{"compound": "Na4AsBr", "space_group": "I4/mmm", "system": "-1% biaxial strain in the (001) plane", "method": "vdW-DF-C09", "volume per atom [Å3/atom]": 27.6}
{"compound": "hexagonal Ru9Pt", "space_group": "P-6m2", "method": "DFT (PBEsol)", "volume per atom [Å3/atom]": 13.5}
{"compound": "monoclinic W3Ge2Si4", "space_group": "Cm", "system": "+2.25% biaxial strain in the (001) plane, other dimensions held", "method": "DFT (PBEsol)", "density of states within about 0.2 eV of the Fermi energy [states/eV per atom]": 0.165}
{"compound": "ScGe2SbS5", "space_group": "P3m1", "method": "rVV10", "remark": "without LO-TO splitting", "ω_max(Γ) [1/cm]": 313}
{"compound": "tetragonal RbMg2AsS", "space_group": "I-4m2", "method": "mBJ+SOC", "remark": "doubtful", "hole effective mass m_h* harmonically averaged over directions [m_0]": 3.210}
{"compound": "cubic carbon", "space_group": "Fd-3m", "method": "GW (G0W0@PBE)", "calculated bandgap energy [eV]": 5.52, "measured": "band gap = 5.5 eV (diamond, 300 K)"}
{"compound": "hexagonal LaPd2Ga3", "space_group": "P6/mmm", "system": "+1.2% biaxial strain in the (10-10) plane", "method": "DFT (PBE)", "volume per atom [Å3/atom]": 19.2, "measured": "unstrained LaPd2Ga3 (P6/mmm): volume = 18.29 Å³/atom (diffraction)"}
{"compound": "orthorhombic W3MoSe6Te2", "space_group": "Pmm2", "method": "PBE+D3(BJ)", "volume per atom [Å3/atom]": 21.0}
{"compound": "KAgSiF6", "space_group": "F-43m", "method": "DFT (PBE)", "static dielectric constant κ": 6.9}
{"compound": "trigonal Cd2ZnCl6", "space_group": "P-3m1", "system": "+4.5% uniaxial strain along [11-20], other dimensions held", "method": "PBE+D4", "electron band mass [m_0]": 0.38}
{"compound": "rhombohedral ScY2AlO6", "space_group": "R3", "method": "MACE-MPA-0 (machine-learned potential)", "lowest ω_opt(Γ) (< 0 if imaginary) [1/cm]": 161.5}
{"compound": "hexagonal germanium carbide", "space_group": "P6_3/mmc", "system": "started as P63/mmc", "method": "GFN1-xTB (tight binding)", "remark": "doubtful: it relaxed to a cell whose proportions differ from the given one's by over 8%", "volume per atom [Å3/atom]": 20.7}
{"compound": "orthorhombic Mn2Co3Ni3", "space_group": "Pmm2", "system": "+4.5% shear strain between [100] and [001]", "method": "DFT (PBEsol)", "density of states within about 0.2 eV of the Fermi energy [states/eV per atom]": 1.435, "spin polarisation near the Fermi level [%]": 46.04, "maximum site-projected spin moment [μB]": 2.435, "strain-induced change in total energy [meV atom⁻¹]": 11.62, "tangential stress [GPa]": 7.936}
{"compound": "tetragonal niobium oxytrichloride", "space_group": "P4_2/mnm", "method": "PBE0", "calculated direct gap E_g,dir [eV]": 4.492}
{"compound": "orthorhombic Pb2SSe", "space_group": "Pmmn", "system": "on the lattice of Sn2SSe", "method": "DFT (PBE)", "lowest ω_opt(Γ) (< 0 if imaginary) [1/cm]": 37.66}
{"compound": "trigonal YInGa2O6", "space_group": "P-3m1", "system": "+1.5% biaxial strain in the (0001) plane", "method": "HSE06@PBE", "calculated bandgap energy [eV]": 3.38}
{"compound": "orthorhombic InGa2As3", "space_group": "Imm2", "system": "-0.5% biaxial strain in the (010) plane", "method": "DFT (PBEsol)", "largest As–ligand distance in the first coordination shell [angstrom]": 2.629, "out-of-plane strain ε_⊥ for the (010) orientation [%]": 0.302}
{"compound": "monoclinic Ge4S2SeTe", "space_group": "Pm", "method": "rev-vdW-DF2", "remark": "doubtful", "electron band mass [m_0]": 0.28}
{"compound": "1T-SnSe2", "space_group": "P-3m1", "method": "SevenNet-0+D3(BJ) (machine-learned potential)", "lowest ω_opt(Γ) (< 0 if imaginary) [1/cm]": 118.6}
{"compound": "orthorhombic NbMoO5", "space_group": "Amm2", "system": "-0.5% uniaxial strain along [001]", "method": "DFT (PBEsol)", "calculated bandgap energy [eV]": 0.00}
{"compound": "wurtzite AlN", "space_group": "P63mc", "method": "HSE06+D3(BJ)-ATM", "calculated bandgap energy [eV]": 5.40, "measured": "band gap = 6.28 eV (wurtzite, 300 K)"}
{"compound": "ScAlAs2", "space_group": "P3m1", "system": "on the lattice of GaAlAs2", "method": "HSE06 hybrid DFT", "calculated bandgap energy [eV]": 2.35}
{"compound": "orthorhombic sodium lanthanum titanate", "space_group": "Amm2", "system": "+2.4% biaxial strain in the (010) plane", "method": "DFT (PBE)", "electron band mass [m_0]": 0.81}
{"compound": "W2Re2Se7Te", "space_group": "Pm", "method": "DFT-LDA", "density of states within about 0.4 eV of the Fermi energy [states/eV per atom]": 0.384}